Computed values

SevenNet-0 (machine-learned potential) gives Na$_2$BiInSe$_4$ in No. 10 (remark: without LO-TO splitting) a highest zone-center phonon of 150 cm⁻¹.

GGA-PBEsol gives PbBiO2F in P21/m (+1.5% uniaxial strain along [001]) (remark: without LO-TO splitting) a highest zone-center phonon of 467 cm⁻¹.

rev-vdW-DF2 gives Zr$_2$PdAl$_3$ in No. 166 (remark: without LO-TO splitting) a highest zone-center phonon of 443 cm⁻¹.

PET-MAD-S 1.6 (machine-learned potential) gives Sn$_5$Ge$_2$Si$_3$ in No. 160 (at 1 GPa) (remark: without LO-TO splitting) a highest zone-center phonon of 389 cm⁻¹.

HSE03 predicts that HfMo$_2$N in No. 65 (remark: without LO-TO splitting) has a highest zone-center phonon of 580 cm⁻¹.

GGA-PBEsol gives BaMgAg2Zn in Imm2 (remark: without LO-TO splitting) a highest zone-center phonon of 211 cm⁻¹.

r²SCAN gives spinel CdIn$_2$O$_4$ (-1% uniaxial strain along [001]) (remark: without LO-TO splitting) a highest zone-center phonon of 603 cm⁻¹.

GGA-PBEsol predicts that zinc-blende SiGe in No. 216 (+2.4% uniaxial strain along [001]) (remark: without LO-TO splitting) has a highest zone-center phonon of 406 cm⁻¹. When Si0.5Ge0.5 (diamond-type random alloy, Fd-3m) is measured, the highest zone-centre phonon is 490 cm⁻¹ (film, 300 K, Raman scattering).